Simulation summary

Cr3Si-type V3Ge, under uniaxial strain of +3% in the [111] direction by GGA-PBEsol => volume 13.2 Å³ per atom [experiment: unstrained V3Ge (Pm-3n): volume 13.65 Å³/atom (diffraction)]
BeZnSeTe (P3m1, No. 156), +1.5% (0001) biaxial strain by PBE0@PBE => calculated band gap 2.68 eV